Simulation summary

Zn2InN (R-3m) | DFT-PBEsol | energy of formation 0.17 eV per atom
tetragonal AgBiBr2Cl4Fr2 (I4/mmm) | r2SCAN+D4 | energy of formation -1.56 eV per atom
tetragonal OSb2Sr4 (I4mm), +1% strain applied along the [001] axis | DFT-r2SCAN | static permittivity 19.8
hexagonal BaO3Pd (P63mc) | DFT-PBEsol | mean electron mass 1.50 electron masses
orthorhombic AuLi (Pmma) | PBEsol+D3(BJ) (remark: doubtful) | volume 13.5 Å³ per atom
tetragonal AsGa (P42/mnm) | DFT (LDA) | volume 23.6 Å³ per atom [expt.: AsGa (F-43m): volume 22.59 Å³/atom (diffraction)]
ZrNiSi2 (P4/nmm) | DFT-HSE06 | volume 15.1 Å³ per atom
ZrNbCN (P4/mmm) | DFT (LDA) | energy of formation -1.35 eV per atom
HgZn4Te5 (R3m), +1.5% uniaxial strain along [1-100] | Stillinger-Weber (force field) | lowest optical phonon at the zone centre (negative if imaginary) 26.73 cm⁻¹
tetragonal O6Sc2Sr3 (I4/mmm), -2.4% isotropic strain within the (001) plane | rigid-ion Morse (force field) | volume 15.0 Å³ per atom
monoclinic CaI4Tl2 (C2/m) | DFT-HSE06 | theoretical smallest direct gap 3.547 eV
MoHf2C3 (P3m1) | DFT-HSE06 | bulk modulus 191 GPa